Computed values

* ordered In0.75Ga0.25Se0.5S0.5 (No. 156), (0001)-plane biaxial strain: +4.5%: DFT-LDA (remark: doubtful: the gap is so narrow that the bands may be crossed or inverted) computed band gap 0.12 eV
* AgHF2 (R-3m), on the lattice of NaHF2: r²SCANh computed band gap 2.67 eV
* HfTaSiGe (No. 6): GGA-PBEsol computed band gap 0.00 eV
* In3PAsSb (P3m1): MS2 computed band gap 0.00 eV
* Sn3Si3N8 (P-6): vdW-DF2 computed band gap 0.84 eV
* Li2BiNbO6 (No. 146): PBE0 computed band gap 3.61 eV
* CdI2-type FeBr2 (No. 164), keeping the CoBr2 lattice: rev-vdW-DF2 computed band gap 0.00 eV
* MgZn2O3 (No. 156): HSE06@PBE computed band gap 2.91 eV; vs experimental value: MgZn2O3 (alloy, P63mc): band gap = 3.99 eV (film, optical transmission)
* CuAlW2O8 (C2/c): GGA-PBE computed band gap 0.91 eV
* half-Heusler LiMgBi (F-43m): HSE06@PBE computed band gap 1.33 eV; vs experimental value: band gap = 0.4 eV (antifluorite type)
* ordered PtNi3Ge0.5Si3.5 (No. 6), (001)-plane biaxial strain: -2%: DFT-LDA computed band gap 0.00 eV
* MgTe (F-43m): WC computed band gap 2.35 eV; vs experimental value: band gap = 3.4 eV (zincblende, direct, low temperature)
* cubic LaAlO3 (Pm-3m): HSE06 hybrid DFT computed band gap 4.91 eV; vs experimental value: LaAlO3 (perovskite): band gap = 5.6 eV (d-state bandgap)
* Sr2ZrSnO6 (I4/m): HSE03 computed band gap 5.28 eV
* LuNi2P2C (No. 139): PW91 computed band gap 0.00 eV
* gamma-Ca2SiO4 (No. 62): HSE06@PBE computed band gap 6.05 eV
* MoSSe (P-6m2), +3.6% biaxial strain in the (0001) plane: GFN1-xTB (tight binding) (remark: doubtful: it relaxed to a cell whose proportions differ from the given one's by over 8%) computed band gap 0.15 eV; vs experimental value: MoSSe (P3m1): optical gap = 1.78 eV (film, 1 layer, 0 K, photoluminescence of the neutral exciton)
* portlandite (CaH2O2), +4.5% (0001) biaxial strain, out-of-plane dimension fixed: GW (G0W0 from PBE) computed band gap 6.42 eV
* Al2SSe2 (No. 156), external pressure of 3 GPa: GW (G0W0 from PBE) computed band gap 1.08 eV
* ZrRuC (No. 189), (11-20)-plane biaxial strain: -1.2%: GGA-PBE computed band gap 0.00 eV
* ordered HfSe0.25S1.75, ultrathin sheet: rVV10 computed band gap 1.14 eV
* ordered ZnSe0.5S0.5 (No. 115), +2% (001) biaxial strain, out-of-plane dimension fixed: GW (G0W0 from PBE) computed band gap 2.48 eV
* BaPbTi2O6 (No. 38), (001)-plane biaxial strain: +1.5%: HSE03 computed band gap 3.32 eV
* GeSSe, ultrathin sheet, in-plane εxx = εyy = +1.5%: GGA-PBEsol computed band gap 0.15 eV